compound & space group & case & theory & volume [Å³/atom] & experiment \\
\hline
InLaPt$_{4}$ & F$\bar{4}$3m, no. 216 & - & r²SCAN & 19.0 & - \\
In4NAs2Bi & I-4 & - & r²SCAN & 26.6 & - \\
Ba$_{2}$TaSnO$_{6}$ & Fm$\bar{3}$m, no. 225 & - & MACE-MPA-0 (machine-learned potential) & 15.4 & - \\
Ti2TaAl & Fm-3m & - & GGA-PBEsol & 16.3 & - \\
BaAl$_{2}$Cd$_{2}$ & I4/mmm, no. 139 & - & TM & 25.0 & - \\
Ti$_{3}$Co$_{2}$Ir$_{3}$ & P$\bar{6}$2m, no. 189 & - & CHGNet 0.3.0 (machine-learned potential) & 14.0 & - \\
CoNiCuAl$_{3}$ & P3m1, no. 156 & -0.8% (11$\bar{2}$0) biaxial strain & EAM (force field) & 13.2 & - \\
ZrO2 & C2/m & - & rigid-ion Morse (force field) & 15.1 & ZrO2 (P21/c): volume = 11.72 Å³/atom (diffraction) \\
ordered In$_{0.75}$Ga$_{0.25}$Bi & I$\bar{4}$2m, no. 121 & - & SOGGA11 & 36.7 & - \\
Ge3Si6C & Cm & -1.5% uniaxial strain along [001] & MACE-MPA-0 (machine-learned potential) & 18.8 & - \\
indium(III) nitride & F$\bar{4}$3m, no. 216 & +1.6% (001) biaxial strain & SCAN0 & 15.4 & unstrained InN (P63mc): volume = 15.39 Å³/atom (diffraction) \\
chalcopyrite-type ZGP & - & - & PBE0 & 20.1 & volume = 20.05 Å³/atom (diffraction) \\